| crystal | space group | case | functional | volume [Å³ per atom] | experiment |
|---|---|---|---|---|---|
| inverse perovskite InTi3N | - | +2.25% uniaxial strain along [110] | DFT-r2SCAN | 14.7 | - |
| potassium metaplumbate (K2PbO3) | No. 63 | - | MACE-MPA-0 (machine-learned potential) | 19.7 | K2PbO3 (P63/mcm): volume 15.87 Å³/atom (diffraction) |
| h-boron nitride | No. 194 | -0.75% biaxial strain in the (0001) plane | r2SCAN+rVV10 | 8.7 | unstrained BN (P63/mmc): volume 9.04 Å³/atom (diffraction) |
| Hg3SSeTe | No. 156 | - | DFT-PBE | 31.5 | - |